DFT results

Calculations on tetragonal intermetallic HfCrFe2 [P4/mmm] (under uniaxial strain of -2.4% in the [001] direction) with DFT (PBE) yield a mean atomic volume of 13.2 Å3/atom.
With DFT (PBE), we obtain for rhombohedral intermetallic Fe4Co3 [R-3m] (external pressure of 2.5 GPa) a mean atomic volume of 11.3 Å3/atom.
Calculations on tetragonal lead zirconium tin oxide Pb3Zr2SnO9 [P4/mmm] (external pressure of 3 GPa) with r2SCAN meta-GGA yield a mean atomic volume of 13.9 Å3/atom.
With DFT (PBE), we obtain for hexagonal lanthanum oxide (ε_biax = -4.5% in the (11-20) plane) a mean atomic volume of 16.1 Å3/atom. As measured, unstrained La2O3 (Ia-3) has a volume of 18.62 Å³/atom (diffraction).
Calculations on delta′-niobium nitride [P6_3/mmc] with RPBE yield a mean atomic volume of 11.1 Å3/atom. Measurements on it find a volume of 10.55 Å³/atom (diffraction).
Calculations on LaNiBN [P4/nmm] with DFT (PBEsol) yield a mean atomic volume of 12.6 Å3/atom. As measured, it has a volume of 13.29 Å³/atom (diffraction).
Calculations on alpha-MgCl2 [R-3m] with rev-vdW-DF2 yield a mean atomic volume of 22.1 Å3/atom. When MgCl2 (R-3m) is measured, the volume is 21.88 Å³/atom (diffraction).
Calculations on orthorhombic Pd2GeSi [Pmc2_1] with DFT (PBEsol) yield a mean atomic volume of 15.2 Å3/atom.
With WC, we obtain for trigonal nickel germanide Ni2Ge3 [P-3m1] (remark: doubtful: it relaxed to a cell whose proportions differ from the given one's by over 8%) a mean atomic volume of 14.5 Å3/atom.
With MACE-MPA-0+D3(BJ) (machine-learned potential), we obtain for rhombohedral gallium aluminum oxide GaAl3O6 [R32] a mean atomic volume of 8.9 Å3/atom.
Calculations on rhombohedral lanthanum neodymium zirconium oxide LaNd3Zr4O14 [R-3m] (ε_biax = -3% in the (11-20) plane) with DFT (PBEsol) yield a mean atomic volume of 13.2 Å3/atom.
With r2SCAN meta-GGA, we obtain for monoclinic hafnium titanium nitride HfTi3N4 [C2/m] (ε_biax = +3% in the (001) plane) a mean atomic volume of 10.5 Å3/atom.
Calculations on tetragonal strontium ruthenium titanium oxide Sr2RuTiO6 [P4/mmm] (ε_biax = +1.6% in the (001) plane) with DFT (PBE) yield a mean atomic volume of 12.6 Å3/atom.
Calculations on 1T-tin diselenide [P-3m1] (external pressure of 2 GPa) with DFT-LDA yield a mean atomic volume of 23.5 Å3/atom. Experiment gives SnSe2 (P-3m1) at ambient pressure a volume of 25.64 Å³/atom (diffraction).
With PBE+D3(BJ), we obtain for Ga4TeSe2S [R3m] a mean atomic volume of 25.0 Å3/atom.
With DFT (PBEsol), we obtain for Co2PF [R-3m] (at 6 GPa) a mean atomic volume of 9.7 Å3/atom.